formula; symmetry; system; functional; remark; highest-frequency Γ mode without LO–TO splitting [cm^-1]; measured
ordered Mg₀.₂₅Hg₀.₇₅S₀.₅Te₀.₅; Pm, No. 6; -; PBEsol; without LO-TO splitting; 342; -
SrIrO3; Imma; -; PBEsol; without LO-TO splitting; 657; -
Mo2 Nb1; Cmcm, No. 63; under 6 GPa pressure; SevenNet-l3i5 (machine-learned potential); without LO-TO splitting; 226; -
pyrophanite (MnTiO₃); R-3, No. 148; -; MACE-MPA-0 (machine-learned potential); without LO-TO splitting; 643; highest zone-centre phonon = 684 cm⁻¹ (ilmenite, ceramic, 300 K, Raman spectroscopy)
Al2 Co3 W1; P4/mmm, No. 123; biaxially strained by +1.5% in the (001) plane; EAM (force field); "doubtful: it relaxed to a cell whose proportions differ from the given one's by over 8%; without LO-TO splitting"; 292; -
CsCl-type CoSi; Pm-3m, No. 221; sheared by +6.75% between the [001] and [110] axes; LDA; without LO-TO splitting; 367; unstrained CoSi (P213): highest zone-centre phonon = 420 cm⁻¹ (single crystal, infrared reflectivity)
HgSc2SeTe3; P1; -; PBEsol; without LO-TO splitting; 274; -
As1 B5 N2 P2; I-4m2, No. 119; -; BEEF-vdW; without LO-TO splitting; 915; -
As1 Ga2 In2 N3; Pmm2, No. 25; same cell size and shape as In₂Al₂N₃As; PET-OMat-S (machine-learned potential); without LO-TO splitting; 558; -
Sn4PbSeTe4; R3m; -; PBEsol; "doubtful: differences from other cells or methods may come from unequal k-meshes, smearings or other settings; without LO-TO splitting"; 139; -
zhangpeishanite (BaFCl); -; sheared by +1.2% between the [001] and [110] axes; PBEsol; without LO-TO splitting; 283; -
Ag1 Al2 Cu1; I-4m2, No. 119; -; GAM; without LO-TO splitting; 328; -
Ir2 Mo1 Zr3; Cmmm, No. 65; -; PET-MAD-S 1.6 (machine-learned potential); without LO-TO splitting; 211; -
Cd1 Zn6 Zr2; P6/mmm, No. 191; -; PBEsol; without LO-TO splitting; 226; -
Al4 Ge1 Ni1; P4/mmm, No. 123; -; PET-OMat-S (machine-learned potential); without LO-TO splitting; 344; -
As1 Au1 Ca1 Sr1; F-43m, No. 216; -; N12-SX; without LO-TO splitting; 165; -
Au1 In1 Ni2; P4/mmm, No. 123; same cell size and shape as Pd₂AuIn; optPBE-vdW; without LO-TO splitting; 134; -
Al1 Mg1 Pd1 Zr1; F-43m, No. 216; -; PET-OMat-S (machine-learned potential); without LO-TO splitting; 290; -
Ag3 F1 O4 S1; P-43m, No. 215; uniaxial strain ε = -2% along [110]; r2SCAN; without LO-TO splitting; 1062; -
Al1 Mg2 Zn3; R-3m, No. 166; -; PBEsol; without LO-TO splitting; 348; -
Al3 Cu1 Ti2; Pm, No. 6; -; PET-OMat-S (machine-learned potential); without LO-TO splitting; 359; -
Se1 Te2; P1, No. 1; -; rVV10; "doubtful: the cells may differ in a second way, such as a distortion that only some of them made, so their differences needn't come from the stated change; without LO-TO splitting"; 158; -
PtCoGeSi; Pmn21; -; MACE-MPA-0 (machine-learned potential); without LO-TO splitting; 413; -
ordered InAs₀.₅P₀.₂₅Sb₀.₂₅; I-4, No. 82; biaxially strained by -1% in the (001) plane; GFN1-xTB (tight binding); without LO-TO splitting; 319; -
ordered K₂Sr₂As₀.₅P₀.₅Bi; I4mm, No. 107; -; HSE06; without LO-TO splitting; 190; -
KSrNb2O6; P4/mmm; -; PBEsol; without LO-TO splitting; 760; -
Ag1 Au2 In2 Ni1; C2, No. 5; -; HSE06; without LO-TO splitting; 219; -
Ge1 La1 Nb1; P4/nmm, No. 129; -; PBEsol; without LO-TO splitting; 248; -
As4 Ga2 Si1 Zn1; I-42m, No. 121; biaxially strained by +1% in the (100) plane; r2SCAN; without LO-TO splitting; 380; -
Ag1 As1 O4 Zn1; I-4, No. 82; -; PBEsol; without LO-TO splitting; 791; -
ordered Cs₂CdSn₀.₅Si₀.₅; Amm2, No. 38; -; LC-ωPBE+SOC; without LO-TO splitting; 317; -
Al2 Sc3 Zn1; P4/mmm, No. 123; -; PBEsol; without LO-TO splitting; 288; -